Calculated properties

DD-r2SCANH gives CsDySe3Zn (Cmcm, No. 63) (remark: 4f levels left out) a minimum direct energy gap less the fundamental gap with the dielectric-dependent hybrid DD-r²SCANH of 0.09 eV. an estimate of Ce³⁺'s light (PBEsol ΔSCF and a learned potential's force constants, scaled to measurement) predicts that Cl4GdNa (P-1, No. 2) has an estimated Ce³⁺ 5d–4f photoluminescence (PL) energy of 3.55 eV. r2SCAN meta-GGA gives the Hf3O4Zr9 (10-14) surface (R32, No. 155) a work function Φ of 3.43 eV. r2SCAN meta-GGA gives B4Bi2Zr3 (P-6m2, No. 187) an E_form of -0.76 eV/atom.